Ca₂YNbO₆ (R3, #146) | DD-r²SCANH with spin-orbit coupling | calculated energy gap: 6.86 eV
BaZn4SiP2 (P4/mmm) | DFT-HSE06 | calculated energy gap: 0.00 eV
SbAsF₆ (Pm, #6) | r²SCAN+D4 | calculated energy gap: 5.34 eV
Ra2BaWO6 (C2/m) | DFT-HSE06 | calculated energy gap: 3.96 eV
SrBe₂(PO₄)₂ (R3, #146) | DFT-HSE06 | calculated energy gap: 6.53 eV
Cs₂ScInBr₆ (I4/m, #87) | r²SCAN+rVV10 | calculated energy gap: 2.38 eV
YSn (Cmcm, #63) | DFT-r2SCAN | calculated energy gap: 0.00 eV
Ba₂GdWO₆ (Fm-3m, #225) | DFT-HSE06 | calculated energy gap: 0.27 eV
V₂TcSi (P4₁22, #91) | DFT-r2SCAN | calculated energy gap: 0.00 eV
LiGe₂N₃ (Cc, #9) | DD-RSH-CAM with spin-orbit coupling | calculated energy gap: 4.23 eV [expt.: LiGe2N3 (Cmc21): band gap = 4.16 eV]
TlBaSnSbTe₅ (Cmc2₁, #36) | r²SCAN+rVV10 | calculated energy gap: 0.00 eV
lithium aluminum disulfide (LiAlS₂) (Pna2₁, #33) | an optimally tuned hybrid | calculated energy gap: 6.44 eV
Rb₃Cu₂Ge₂Cl₁₃ (Pmm2, #25) | r²SCAN+rVV10 | calculated energy gap: 0.00 eV
MnNi₂Zn₂ (P2/m, #10) | DFT-r2SCAN | calculated energy gap: 0.00 eV
pyrochlore Lu₂Mn₂O₇ | r²SCAN+U | calculated energy gap: 1.67 eV
PbMnCl₄ (I4₁/a, #88) | r²SCAN+U | calculated energy gap: 4.20 eV
Ca₂ZrCu₄ (R-3m, #166) | DFT-r2SCAN | calculated energy gap: 0.00 eV
Rb₂PbO₃ (Pnma, #62) | DD-r²SCANH with spin-orbit coupling | calculated energy gap: 3.96 eV
ReIrSi₂ (P2₁, #4) | DFT-HSE06 | calculated energy gap: 0.16 eV
CrPtSb (F-43m, #216) | DFT-r2SCAN | calculated energy gap: 0.00 eV
Hf₃Ni₃Sb₂As₂ (I2₁3, #199) | DFT-HSE06 | calculated energy gap: 0.86 eV
Mg2PtO4 (Cmmm) | DFT-HSE06 | calculated energy gap: 3.70 eV
M-yttrium tantalate (C2/c, #15) | DD-r²SCANH with spin-orbit coupling | calculated energy gap: 6.71 eV [expt.: optical gap = 5.0 eV (single crystal, absorption edge from Tauc plots of polarized transmittance)]
ordered TlHg₀.₅Zn₀.₅F₃ (R-3, #148) | DFT-HSE06 | calculated energy gap: 4.68 eV
claudetite II (arsenic(III) oxide) (P2₁/c, #14) | DFT-HSE06 | calculated energy gap: 4.51 eV [expt.: band gap = 4.0 eV (monoclinic)]
silicon (Si) (Ia-3, #206) | DFT-HSE06 | calculated energy gap: 0.00 eV [expt.: band gap = 0.03 eV (BC8, direct)]
Cs₂AgBiF₆ (Fm-3m, #225) | DD-r²SCANH with spin-orbit coupling | calculated energy gap: 5.58 eV
AgF3 (P6122) | DD-r²SCANH with spin-orbit coupling | calculated energy gap: 2.08 eV
AgGaGeSe4 (I-4) | DFT-HSE06 | calculated energy gap: 2.29 eV [expt.: Ag0.5Ga0.5Ge0.5Se2 (alloy, I-42d): band gap = 1.85 eV (optical absorption)]
Mn₂Ga₂Se₅ (P-3m1, #164) | DFT-HSE06 | calculated energy gap: 0.74 eV
potassium aluminum hydride (KAlH₄) (P4/nbm, #125) | DFT-HSE06 | calculated energy gap: 5.97 eV
Mg(SO3F)2·H2O (P2/c) | HSE06+D3 | calculated energy gap: 7.85 eV